Calculations on Br$_2$ClI (C2/m, #12) with rVV10 yield a density ρ of 4.115 g/cm3, an average nearest-neighbor distance ⟨d$_{NN}$⟩ of 2.592 Å, a cell parameter a of 17.58 Å, a length of lattice vector b of 6.777 Å, a unit-cell parameter c of 4.503 Å and a conventional unit cell angle β of 104.2 deg.
With r2SCAN+D3(BJ), we obtain for Te (tellurium) (R$\bar{3}$, #148) a calculated direct band gap of 1.181 eV. Measurements on Te (P3121) find a band gap of 0.32 eV (300 K, direct).
With PET-OMAD-S (machine-learned potential), we obtain for wurtzite beryllium sulfide a cell volume per atom of 14 Å³/atom.
With r2SCAN, we obtain for Al$_2$AsIn$_2$P$_3$ (P3m1, #156) a static dielectric constant of 11.
With HSE06, we obtain for BaCaF$_2$ (R$\bar{3}$m, #166) a calculated band gap E$_g$ of 0.0 eV.
With r2SCAN+D3(BJ), we obtain for beta-yttrium disilicate a min. optical phonon freq. at Γ (imag. as negative) of 110.2 cm⁻¹, a mean high-frequency relative permittivity of 3.061 and an isotropically averaged refractive index n(λ → ∞) of 1.750. In experiments on Y2Si2O7 (phase not stated), the refractive index is 1.738 (at 589 nm, middle principal value).
With HISS+SOC, we obtain for Mo$_2$NbSe$_2$Te$_4$ (P3m1, #156) (biaxially strained by -1.5% in the (0001) plane) an electronic density of states near the Fermi level (within about 0.2 eV) of 0.275 states/eV per atom.
With r2SCAN, we obtain for Ti3AlN4 (Pm-3m) an electronic density of states near the Fermi level (within about 0.4 eV) of 0.374 states/eV per atom, a Hill-averaged shear modulus G$_H$ of 201.0 GPa, a VRH-averaged elastic modulus E of 488.6 GPa, a highest Gamma-point phonon wavenumber of the calculated cell of 590.6 cm⁻¹, an energy relative to the composition-weighted average of AlN and TiN in their Fm$\bar{3}$m forms of 130.7 meV per atom and a Poisson's ratio ν$_H$ in the Hill approximation of 0.215.
With PBEsol, we obtain for SnS2 (Fd-3m) (-1.2% uniaxial strain along [001]) a min. optical phonon freq. at Γ (imag. as negative) of 56.65 cm⁻¹.
With HSE06, we obtain for IrNi$_4$PtRu$_2$Si$_4$ (I4mm, #107) (remark: doubtful) a Hill-averaged shear modulus G$_H$ of 90.58 GPa, a VRH-averaged elastic modulus E of 241.7 GPa, a Poisson's ratio ν$_H$ in the Hill approximation of 0.334, an isotropic aggregate V$_P$ of 5.857 km s⁻¹, a polycrystalline transverse sound velocity of 2.924 km s⁻¹ and a Debye temperature (elastic) of 423.9 K.
With PBEsol, we obtain for AlBaGaSe$_4$ (Ama2, #40) (+3% strain along [001], no Poisson relaxation) a static dielectric constant of 10.
Calculations on Heusler InMnPd$_2$ (biaxially strained by -1.5% in the (001) plane) with HSE06 yield an electronic density of states near the Fermi level (within about 0.2 eV) of 0.340 states/eV per atom, a degree of spin polarisation around E$_F$ of -13.41 %, a highest spin moment of any atom of 4.521 μB, an elastic strain energy of 0.333 meV per atom and a ⟨σ$_∥$⟩ (tension positive) of -0.791 GPa. When unstrained InMnPd2 (Fm-3m) is measured, the ordered moment is 4.3 μB (powder, for Mn, neutron diffraction).